According to GGA-PBEsol, the (100) tetragonal ordered GaAs0.2Sb0.8 surface in I-4, No. 82 (14.3 Å thick film) has a CBM depth below vacuum of 4.22 eV.

At the GGA-PBEsol level, the (001) tetragonal Li4NH surface in I4_1/a, No. 88 (12.3 Å thick film) shows a CBM depth below vacuum of 1.40 eV.

According to r²SCAN, the (100) monoclinic ordered Mg0.2Zn0.8O surface in C2/m, No. 12 (13.0 Å thick film) has a CBM depth below vacuum of 4.72 eV. In the lab, Mg0.2Zn0.8O (P63mc) shows an electron affinity of 3.7 eV (film, UPS and UV-vis Tauc gap).

At the r2SCAN+rVV10 level, a sheet of GeSn2S3Se3 in Cm (2 layers) (remark: doubtful) shows a CBM depth below vacuum of 5.34 eV.

At the GGA-PBE level, the (11-20) w-InN surface (3.6 Å thick film) shows a CBM depth below vacuum of 4.38 eV. In experiments on InN (P63mc), the electron affinity is 5.8 eV (approximate).

At the optB88-vdW level, the (010) rhombohedral ordered Sn0.5Ge0.5Se0.5Te0.5 surface in R3m, No. 160 (6.3 Å thick film) shows a CBM depth below vacuum of 4.37 eV.

At the GGA-PBE level, the (10-10) trigonal Al6SbAs5 surface in P31m, No. 157 (18.3 Å thick film) shows a CBM depth below vacuum of 3.65 eV.

According to GGA-PBEsol, the (11-20) trigonal ordered Ga0.5Al0.5Sb surface in P3m1, No. 156 (8.7 Å thick film) has a CBM depth below vacuum of 4.01 eV.

At the GGA-PBE level, a two-dimensional structure of GeTiO3 shows a CBM depth below vacuum of 3.89 eV.

At the GGA-PBE level, a (001)-oriented surface of baddeleyite (ZrO2) (5.2 Å thick film) shows a CBM depth below vacuum of 3.01 eV. In the lab, ZrO2 (phase not stated) shows an electron affinity of 2.07 eV.

At the GGA-PBEsol level, the (11-20) trigonal ordered Cd0.5Hg0.5Te surface in P3m1, No. 156 (4.6 Å thick film) shows a CBM depth below vacuum of 3.42 eV.

At the AM05 level, the (110) B1 ScN surface (6.3 Å thick film) shows a CBM depth below vacuum of 2.19 eV.